Computed values

Within SevenNet-l3i5 (machine-learned potential), CoB [Pnma] (-2.4% uniaxial strain along [100]) is found to have a strain-induced change in total energy of 3.290 meV atom⁻¹ and an axial stress under uniaxial loading (tensile positive) of -5.690 GPa.

GdCu8As2P3 [Pmmn] was studied in PBE+U, where its net magnetization equals 0.50 μB/atom.

simple cubic germanium was studied in DFT (LDA), where its volume per atom equals 19.1 Å^3/atom. In experiments on Ge (Fd-3m), the volume is 22.64 Å³/atom (298 K, diffraction).

PbSrSn2O6 [Fm-3m] was studied in HSE06@PBE, where its computed direct band gap equals 2.755 eV.

iron monoselenide [P63/mmc] (ε = +1.5% along [1-100], all other strain components zero) was studied in CHGNet 0.3.0 (machine-learned potential), where its strain-induced change in total energy equals 2.699 meV atom⁻¹ and its axial stress under uniaxial loading (tensile positive) equals 3.356 GPa.

GeSiO4 [Cmmm] (+3% biaxial strain parallel to (001), zero out-of-plane strain) was studied in PET-OMAD-S+D3(BJ) (machine-learned potential), where its strain-induced change in total energy equals 23.95 meV atom⁻¹ and its mean in-plane stress σ_∥ (positive = tensile) equals 13.54 GPa.

Within optB88-vdW, InAlN2 [Cm] is found to have a computed E_gap of 1.31 eV. As measured, Al0.5In0.5N (alloy, wurtzite, P63mc) has an optical gap of 2.56 eV (film, sputtered on sapphire, degenerate n-type 10^20-10^21 cm-3, Burstein-Moss shifted).

Hf2N2S [Immm] was studied in DFT (PBEsol), where its heat of formation equals -1.85 eV atom⁻¹.

Within DFT (PBEsol), HfRu2IrO8 [P2/m] is found to have a heat of formation of -1.65 eV atom⁻¹.

Within mBJ, Pb2HfTiO6 [Fm-3m] (ε = +2.4% along [110], all other strain components zero) is found to have a computed direct band gap of 3.167 eV.

Cu2CoAl [P-3m1] (+0.75% axial strain in the [0001] direction) was studied in EAM (force field), where its volume per atom equals 12.7 Å^3/atom.

SnSiO4 [F-43m] was studied in DFT (r2SCAN), where its heat of formation equals -2.18 eV atom⁻¹.

A sheet of HfVSe2Te2 (+2% uniaxial strain along a shortest lattice vector, other dimensions held) was studied in DFT (PBE), where its computed E_gap equals 0.00 eV.

SnSiC2 [P3m1] (+1.2% biaxial strain in the (0001) plane) was studied in RPBE, where its conduction-band effective mass equals 0.39 mₑ.

Within DFT (PBEsol), LaSbAl2O6 [R32] (lattice fixed to that of LaSbFe2O6) is found to have a computed E_gap of 1.66 eV.

Within DFT (PBEsol), trisilver arsenide [Pmm2] (remark: doubtful) is found to have a mean magnitude of the group velocity on the Fermi surface of 8.164 10⁵ m/s.

Fe2CoNi3B6 [Amm2] (under biaxial strain of -1.5% in the (010) plane) was studied in DFT (PBEsol), where its maximum first-shell Co–neighbour separation r_max equals 2.130 Å and its strain perpendicular to the (010) plane equals 1.921 %.

Within DFT (PBEsol), Pb2TiMnO6 [P4/mmm] is found to have a heat of formation of -1.94 eV atom⁻¹.

Within PET-OMAD-S (machine-learned potential), GaAlAs2 [Cc] is found to have a heat of formation of -0.36 eV atom⁻¹.

Within DFT (LDA), Ag2Ga2Se3Te [P3m1] is found to have a D(E) averaged from about 0.2 eV below to about 0.2 eV above E_F of 0.474 states/eV per atom.

wurtzite AlSb [P63mc] was studied in DFT (r2SCAN) (remark: without LO-TO splitting), where its highest phonon wavenumber at q = 0 (without LO–TO splitting) equals 325 cm^-1. Measurements on AlSb (F-43m) find a highest zone-centre phonon of 319 cm⁻¹ (infrared reststrahlen reflectivity).

Within DFT (PBEsol), Na [Im-3m] is found to have an elastic stiffness c44 of 6.48 GPa and a VRH Poisson's ratio of 0.338. As measured, it has a C44 of 4.2 GPa (cubic, single crystal, 298 K, adiabatic) and a Poisson's ratio of 0.32 (bcc, polycrystal, derived from measured elastic moduli).

Within DFT (PBEsol), MgCuO2 [P3m1] is found to have a volume per atom of 11.5 Å^3/atom.

Within DFT (r2SCAN), Ti3Al3C5 [P63/mmc] (under biaxial strain of +2% in the (0001) plane) is found to have a D(E) averaged from about 0.4 eV below to about 0.4 eV above E_F of 0.132 states/eV per atom, a strain-induced change in total energy of 13.71 meV atom⁻¹ and a mean in-plane stress σ_∥ (positive = tensile) of 10.05 GPa.